Computed values

Task: estimate the PET-MAD-S 1.6 (machine-learned potential) result for orthorhombic GeSi₂O₆ (C222).
Answer: V/N 14.5 A^3/atom

Q: What does PBE give for monoclinic WS₂ (P2₁/c)?
A: The DOS near EF (about ±0.4 eV) is 0.253 states/eV per atom.

Task: estimate the PBE result for monoclinic AlInRb₆O₆ (Cm).
Answer: formation energy -1.63 eV atom⁻¹

Q: What does PBEsol give for Ir3Ag (Cmmm) (on the lattice of Pt3Ag)?
A: The calculated bandgap energy is 0.00 eV.

Q: What does LAK give for hexagonal Ga₃Pd₂La (P6/mmm) (biaxially strained by +1.2% in the (101̄0) plane)?
A: The calculated bandgap energy is 0.00 eV.

Q: What does HSE06 give for triclinic Ge₂BiSbTe₅ (P1) (P1 chemical order, 33% hetero-pairs) (remark: doubtful: it includes the strain energy of another functional's geometry)?
A: The energy relative to the ordered Cm structure is 5.064 meV atom⁻¹.

Q: What does PBEsol give for HgZn2SeTe2 (P3m1) (remark: doubtful)?
A: The C44 is 17.61 GPa, the Poisson's ratio (Voigt–Reuss–Hill average) is 0.345, the vL (polycrystal) is 3.322 km/s, the speed of sound (shear waves, polycrystal) is 1.616 km/s and the elastic Debye temperature θD is 177.7 K.

Task: estimate the AM05 result for skutterudite IrSb₃ (-1.6% uniaxial deformation along [111]).
Answer: calculated bandgap energy 0.18 eV

Task: estimate the LDA result for CuZr (Cm).
Answer: DOS near EF (about ±0.2 eV) 1.060 states/eV per atom

Task: estimate the PBEsol result for tetragonal Ti₆HfN₇ (I4/mmm) (biaxially strained by -1% in the (001) plane).
Answer: V/N 9.5 A^3/atom

Q: What does PBEsol give for monoclinic LiPSe₂ (Cc) (+2.4% (100) biaxial strain, out-of-plane dimension fixed)?
A: The harmonic average of the effective mass of holes over crystal directions is 0.447 mₑ, the strain-induced change in total energy is 5.245 meV atom⁻¹ and the mean biaxial stress (tension positive) is 1.575 GPa.

Q: What does PBE give for monoclinic MoZrTi₂Ge₄ (C2/m)?
A: The V/N is 18.0 A^3/atom.

Task: estimate the PBEsol result for tetragonal PtFe₆Mn (P4/mmm) (-0.5% uniaxial deformation along [110]).
Answer: V/N 11.7 A^3/atom

Q: What does LDA give for trigonal HgS (P3₁21)?
A: The V/N is 20.0 A^3/atom.
As measured, HgS (P3121) has a volume of 23.55 Å³/atom (diffraction).

Task: estimate the LDA result for monoclinic Ti₆C₅ (C2/m) (fixed Hf₆C₅ cell).
Answer: calculated bandgap energy 0.00 eV

Q: What does PBEsol give for monoclinic ZnSiO₃ (Cm) (biaxially strained by -2% in the (001) plane)?
A: The calculated bandgap energy is 0.98 eV.

Task: estimate the SCAN result for monoclinic ordered Sc₀.₇₅In₀.₂₅N (P2₁/m) (+1.5% strain along [100], no Poisson relaxation).
Answer: CBM effective mass 0.45 mₑ

Q: What does PBE give for SiC (P-6m2)?
A: The DOS near EF (about ±0.2 eV) is 0.285 states/eV per atom, the mean Fermi velocity ⟨vF⟩ is 10.76 10⁵ m/s and the total-energy difference E − E_R3m is 1305 meV atom⁻¹.

Q: What does PBEsol give for cubic SnCsBr₃ (biaxially strained by +1.6% in the (001) plane)?
A: The CBM effective mass is 0.09 mₑ.

Task: estimate the HSE06 result for rutile TiO2 (P42/mnm).
Answer: calculated direct gap Eg,dir 3.372 eV
Experimentally, it has a smallest direct gap of 3.2 eV (rutile).

Task: estimate the PBEsol result for tetragonal Hf₂CaSrO₆ (I4̄2m) (fixed SrCaTi₂O₆ cell).
Answer: calculated bandgap energy 4.41 eV

Q: What does PBEsol give for orthorhombic AlCoRu (Cmcm)?
A: The lattice parameter along the a axis is 4.178 Å, the length of lattice vector b is 8.469 Å, the c is 4.241 Å, the D_calc is 8.277 g/cc, the mean distance to the closest neighbouring atom is 2.450 Å and the smallest first-neighbour distance of ruthenium is 2.471 Å.

Q: What does AM05 give for tetragonal Hf₂N (P4₂/mnm) (biaxially strained by +3.6% in the (001) plane)?
A: The calculated bandgap energy is 0.00 eV.

Task: estimate the r2SCAN result for TaTi2N3 (Cm).
Answer: calculated bandgap energy 0.00 eV